Calculated properties

crystal  symmetry  case  functional  result  measured
hexagonal LaN (lanthanum nitride)  P6<sub>3</sub>mc  same cell size and shape as AcN  DFT (r2SCAN)  bulk modulus B<sub>0</sub> 54 GPa  LaN (Fm-3m): bulk modulus 135.5 GPa (powder, high-pressure XRD)
hexagonal HgO (mercury oxide)  P6<sub>3</sub>mc  -  DFT (PBE)  cell volume per atom 18.3 Å³ per atom  HgO (Imm2): volume 16.13 Å³/atom (diffraction)